1. Hf3TiBi2As2 [#164], P-3m1 order with 50% unlike pairs: vdW-DF-cx DOS within ~0.4 eV of EF 0.378 states/eV per atom
2. Zr4HfCrN6 [#12]: vdW-DF-C09 DOS within ~0.4 eV of EF 0.332 states/eV per atom, spin polarization P close to the Fermi level -11.48 %, highest spin moment of any atom 1.337 μ_B
3. NbW2Mo8 [#12], -1.2% biaxial strain in the (001) plane: r2SCAN DOS within ~0.4 eV of EF 0.517 states/eV per atom, strain energy Es 6.513 meV/atom, avg. in-plane stress (+ = tension) -5.232 GPa
4. Ag3AsO4 [#218], -1% biaxial strain in the (001) plane: r²SCAN-L DOS within ~0.4 eV of EF 0.281 states/eV per atom
5. Hf2RuAl3 [#194], +3.6% uniaxial strain along [11-20], other dimensions held: HSE06 DOS within ~0.4 eV of EF 0.539 states/eV per atom, strain energy Es 15.40 meV/atom, uniaxial stress (+ tensile, − compressive) 8.054 GPa
6. Ni3PtAg5 [#44], spins ferromagnetic: HSE06 DOS within ~0.4 eV of EF 0.239 states/eV per atom, spin polarization P close to the Fermi level -11.41 %, highest spin moment of any atom 0.973 μ_B
7. BaLuP2O8 [#164], +2% biaxial strain in the (0001) plane: r2SCAN DOS within ~0.4 eV of EF 0.807 states/eV per atom, strain energy Es 6.004 meV/atom, avg. in-plane stress (+ = tension) 3.008 GPa
8. Cr2PdCu [P4/mmm]: EV93 DOS within ~0.4 eV of EF 0.987 states/eV per atom, highest spin moment of any atom 2.456 μ_B
9. HfTaPt2S8 [P2/m]: r²SCAN+D3(BJ) DOS within ~0.4 eV of EF 0.373 states/eV per atom
10. Sc6Zn4CdSi [#65]: vdW-DF-cx DOS within ~0.4 eV of EF 0.736 states/eV per atom
11. TaW3S5Te3 [#156], -0.75% biaxial strain in the (0001) plane: r²SCAN+D3(BJ) DOS within ~0.4 eV of EF 0.213 states/eV per atom, strain energy Es 1.815 meV/atom, avg. in-plane stress (+ = tension) -1.828 GPa
12. NiAu2 [#65], Amm2 order: PBEsol (remark: doubtful: it relaxed to a cell whose proportions differ from the given one's by over 8%) DOS within ~0.4 eV of EF 1.222 states/eV per atom, relative energy E_rel (reference: I4/mmm ordering) 36.52 meV/atom
13. Sr2CuFeO3Se [#129]: optPBE-vdW DOS within ~0.4 eV of EF 0.409 states/eV per atom, spin polarization P close to the Fermi level -63.30 %, highest spin moment of any atom 3.391 μ_B [observed: ordered moment 4.07 μB (for Fe, 1.5 K, neutron powder diffraction)]
14. TiNi3 [#166]: OFR2 DOS within ~0.4 eV of EF 0.363 states/eV per atom
15. MgAgZn2Se4 [#1]: optPBE-vdW DOS within ~0.4 eV of EF 0.430 states/eV per atom
16. Y5Sn3N8 [#166]: r²SCAN+SOC DOS within ~0.4 eV of EF 0.427 states/eV per atom
17. MgZrPd2 [I-4m2]: HSE06 DOS within ~0.4 eV of EF 0.502 states/eV per atom
18. BaNbP2O8 [P-3m1]: MS-B86bl DOS within ~0.4 eV of EF 0.374 states/eV per atom
19. TaW3S5Se3 [#8]: rev-vdW-DF2 DOS within ~0.4 eV of EF 0.287 states/eV per atom
20. In2B2PSb3 [#160]: r2SCAN DOS within ~0.4 eV of EF 0.328 states/eV per atom
21. Co12Ag3Pd [#187]: LDA DOS within ~0.4 eV of EF 1.069 states/eV per atom, spin polarization P close to the Fermi level -46.95 %, highest spin moment of any atom 1.570 μ_B
22. VPt2S2Se4 [#164], spins alternating (0001) planes: LDA DOS within ~0.4 eV of EF 0.432 states/eV per atom, highest spin moment of any atom 1.404 μ_B
23. AgCrTeF2 [P4/mmm], spins up-up-down: PBEsol DOS within ~0.4 eV of EF 0.315 states/eV per atom, spin polarization P close to the Fermi level 15.54 %, highest spin moment of any atom 3.194 μ_B
24. FeB-type HfSi [Pnma]: PBEsol+SOC DOS within ~0.4 eV of EF 0.258 states/eV per atom
25. Hf2Ti2Cr3N7 [#160]: PBEsol DOS within ~0.4 eV of EF 0.330 states/eV per atom, spin polarization P close to the Fermi level -21.40 %, highest spin moment of any atom 2.171 μ_B
26. PdCo3Ni4Ge4 [#156]: rMS-RPBEl (remark: doubtful: the cells may be in different spin or electronic states, so their differences needn't come from the stated change) DOS within ~0.4 eV of EF 0.750 states/eV per atom
27. TiRe3S4Se4 [#156]: HSE06+D3(BJ) DOS within ~0.4 eV of EF 0.559 states/eV per atom
28. Sc3TiAl2O9 [#164]: r2SCAN (remark: doubtful: the cells may be in different spin or electronic states, so their differences needn't come from the stated change) DOS within ~0.4 eV of EF 0.405 states/eV per atom
29. W4VB6 [#65]: LAK DOS within ~0.4 eV of EF 0.350 states/eV per atom
30. Ti3Ag3Au [#38]: optB88-vdW DOS within ~0.4 eV of EF 0.655 states/eV per atom, spin polarization P close to the Fermi level 8.99 %, highest spin moment of any atom 0.505 μ_B
31. P2Ir2O7 [#227]: PBEsol DOS within ~0.4 eV of EF 0.334 states/eV per atom
32. MgHg2Hf3Ti3Ag3 [#35], +1% uniaxial strain along [010]: r2SCAN DOS within ~0.4 eV of EF 0.559 states/eV per atom, strain energy Es 0.314 meV/atom, uniaxial stress (+ tensile, − compressive) 0.693 GPa